First-principles data

We ran RPBE on Ga3Al2InN6 (P31m, no. 157) and found that its atomic volume is 12.2 Å3/atom. We ran PBEsol on Y3InAlN5 (Imm2, no. 44) and found that its atomic volume is 13.0 Å3/atom. When Ir3Te5Se (Cm, no. 8) is calculated with r2SCAN, the atomic volume is 23.4 Å3/atom. We ran r²SCAN+D3(BJ) on ZrTiSn3Se10 (Cm) and found that its atomic volume is 25.5 Å3/atom. When face-centered cubic technetium is calculated with r2SCAN, the atomic volume is 14.2 Å3/atom. Measurements on Tc (P63/mmc) find a volume of 14.30 Å³/atom (diffraction). When yttrium niobate (YNbO4) (P2_1, no. 4) is calculated with MACE-MPA-0 (machine-learned potential), the atomic volume is 12.5 Å3/atom. In the lab, YNbO4 (C2/c) shows a volume of 12.22 Å³/atom (diffraction). When CdMg2ZnS3Se (Cm) is calculated with PBEsol, the atomic volume is 23.0 Å3/atom. We ran MACE-MPA-0 (machine-learned potential) on RbAsO3 (Pm-3m, no. 221) and found that its atomic volume is 12.1 Å3/atom.